Calculated properties

CeB4 (P4/mbm) was studied in HSE06+D3, where its volume equals 10.4 Å³ per atom. Measurements on it find a volume of 10.62 Å³/atom (diffraction).
CaTiSiO5 (C2/c) was studied in optB86b-vdW, where its volume equals 11.5 Å³ per atom. Experiment gives it a volume of 11.43 Å³/atom (diffraction).
Within r2SCAN, fluorite-type SrCl2 (Fm-3m, cubic) (using the r2SCAN-rVV10 relaxed structure) is found to have an electronic permittivity of 2.79. Experimentally, it has an electronic permittivity of 2.86 (single crystal, 300 K, from classical oscillator fit to measured reflectivity, far-infrared reflectivity).
Within revPBE+D3, MgNb2O6 (Pbcn) (remark: of the electrons alone, at long wavelengths) is found to have a refractive index of 2.21 and a birefringence of 0.221.